[r²SCAN] K₃NbH₆ in No. 14: theoretical VBM–CBM gap = 0.76 eV
[r²SCAN] CaFe₂O₄ in No. 62: mass per unit volume = 4.84 g/cc, formation energy with respect to competing phases = 19 meV/atom, cohesive energy per atom = 5.39 eV/atom [measured: density 4.68 g/cm³]
[r2SCAN+U] FeCrO₃(PO₄) in No. 1: magnetization M = 0.00 μB/atom
[r²SCAN] Gd4PtGa12 in Im-3m: formation energy = -0.66 eV/atom
[r²SCAN] TiRhAs in No. 62: formation energy = -0.96 eV/atom
[r2SCAN+rVV10] LiMn2AsTe in P4/nmm: mass per unit volume = 4.79 g/cc, formation energy with respect to competing phases = 27 meV/atom, cohesive energy per atom = 3.46 eV/atom
[GGA-PBE] Ni₃O₂(PO₄) in No. 164: magnetization M = 0.01 μB/atom
[r²SCAN] Cs₃TmO₃ in No. 12 (remark: 4f levels left out): theoretical VBM–CBM gap = 2.81 eV
[GGA-PBE] CsFeSe₂ in No. 71: maximum local magnetic moment = 2.88 Bohr magnetons, μ0M = 0.00 T, energy advantage of parallel spin alignment over the best alternative arrangement = -372 meV per magnetic atom
[r²SCAN] CuP2O6 in C2/c: maximum local magnetic moment = 0.75 Bohr magnetons, μ0M = 0.00 T, energy advantage of parallel spin alignment over the best alternative arrangement = -1.6 meV per magnetic atom
[GGA-PBE] V₅C₂H₄ in No. 139: magnetization M = 0.00 μB/atom
[HSEsol] RbAuF₄ in No. 140: volume per atom = 18.8 Å³ per atom [measured: volume 18.86 Å³/atom (diffraction)]
[r²SCAN] L12 NbCo₃ in No. 221: volume per atom = 11.9 Å³ per atom
[r2SCAN+rVV10] Na₂MgTe₂ in No. 164: volume per atom = 28.4 Å³ per atom
[r²SCAN] MgRh₃B in No. 221: formation energy = -0.41 eV/atom
[GGA-PBE] K₂HgPt₂Te₄ in No. 12: volume per atom = 34.8 Å³ per atom
[GGA-PBE] NaCrS₂ in No. 160: magnetization M = 0.00 μB/atom
[r2SCAN+rVV10] NbO₂I in No. 62: bulk modulus B0 = 46 GPa
[r²SCAN] Li₂Sr₂Nb₃O₁₀ in No. 139: mass per unit volume = 5.03 g/cc, formation energy with respect to competing phases = 10 meV/atom, cohesive energy per atom = 6.19 eV/atom, DOS(EF) = 0.18 per eV per atom
[r²SCAN] Y3CoRuSi3 in Cmc21: maximum local magnetic moment = 0.99 Bohr magnetons, μ0M = 0.00 T, Fermi-level spin polarization magnitude = 0.0 %, energy advantage of parallel spin alignment over the best alternative arrangement = -14 meV per magnetic atom
[r²SCAN] NbRh₂Zn in No. 59, nonmagnetic calculation: formation energy = -0.55 eV/atom
[GGA-PBE] Sr₂NpPd₆ in No. 164: mass per unit volume = 9.60 g/cc, formation energy with respect to competing phases = 49 meV/atom, cohesive energy per atom = 3.92 eV/atom, DOS(EF) = 1.09 per eV per atom
[r2SCAN+rVV10] Y₈Ge₃I₈ in No. 10: magnetization M = 0.00 μB/atom
[r2SCAN+rVV10] RbVS₂ in No. 15: volume per atom = 27.2 Å³ per atom
[r²SCAN] Li₃MnCuP₂ in No. 129: maximum local magnetic moment = 3.79 Bohr magnetons, μ0M = 0.00 T, energy advantage of parallel spin alignment over the best alternative arrangement = -496 meV per magnetic atom
[r2SCAN+rVV10] Cu₂HgCl₄ in No. 121: mass per unit volume = 4.86 g/cc, formation energy with respect to competing phases = 73 meV/atom, cohesive energy per atom = 2.71 eV/atom
[GGA-PBEsol] LiYO₂ in No. 62: volume per atom = 12.2 Å³ per atom [measured: LiYO2 (P21/c): volume 12.87 Å³/atom (diffraction)]
[PBEsol, harmonic] LuCoGeH2 in P-6m2: lowest Γ-point optical phonon frequency (PBEsol, negative if imaginary) = 66 cm^-1, highest Γ-point phonon frequency without LO-TO splitting (PBEsol) = 1964 cm^-1, min ωph(q) over cell-doubling q (PBEsol, < 0 if imaginary) = 37 cm^-1, largest imaginary phonon frequency from PBEsol (shown as negative, 0 if none) = 0 cm^-1, ω_max (PBEsol phonons) = 1964 cm^-1, mean vibrational frequency calculated with the PBEsol functional = 495 cm^-1
[r2SCAN+U] Ba₂CrF₆ in No. 2: mass per unit volume = 5.27 g/cc
[GGA-PBE] CaCo₂ in No. 227: volume per atom = 15.7 Å³ per atom
[HSE] AgBiTeBr₂ in No. 63: theoretical VBM–CBM gap = 1.66 eV
[r²SCAN] Zn₂Mo₃O₈ in No. 156: mass per unit volume = 6.29 g/cc, formation energy with respect to competing phases = 66 meV/atom, cohesive energy per atom = 5.20 eV/atom